Calculated properties

At the DFT (LDA) level, Al1 In3 N10 Sc4 Y2 (#5) (remark: doubtful) shows an effective mass of electrons of 0.56 mₑ.

According to DFT-r2SCAN, aluminum substituting for silicon (Al_{Si}) in monoclinic Pt3Si (1 out of 8) has a substitution energy E_sub of -0.70 eV.

At the DFT-HSE06 level, Al3 Ga1 Mn4 Nb4 Ni4 (#215) shows an average DOS within approximately ±0.4 eV of the Fermi level of 0.531 states/eV per atom.

According to DFT-r2SCAN, a (100) slab of Cs1 In1 P2 Zn1 (#12) (13.3 Å thick film) has a surface energy of 0.46 J m⁻².

At the DFT-HSE06 level, a (10-10) slab of In1 La1 O3 (#194) (13.2 Å thick film) shows an ionization potential of 6.26 eV.

According to DFT-HSE06, a (11-20) slab of As1 Te2 Tl1 (#160) (6.2 Å thick film) has a calculated E_g of 1.11 eV. Experiment gives bulk As1 Te2 Tl1 (amorphous) an optical gap of 0.62 eV (300 K).

According to DFT-HSE06, a (100) slab of Ga1 O4 Ta1 (#109) (9.8 Å thick film) has a calculated E_g of 3.45 eV. Experimentally, bulk Ga1 O4 Ta1 (P2/c) has a band gap of 4.61 eV (powder, diffuse reflectance).

At the DFT-r2SCAN level, iron substituting for manganese (Fe_{Mn}) in Mn1 N1 Ni2 Pt1 (#123) (1 out of 8) shows an average DOS within approximately ±0.4 eV of the Fermi level of 0.725 states/eV per atom, a spin polarization ratio near the Fermi energy of -27.08 %, a total magnetic moment per cell of 6.075 μB and a maximum local spin moment of 3.285 μB.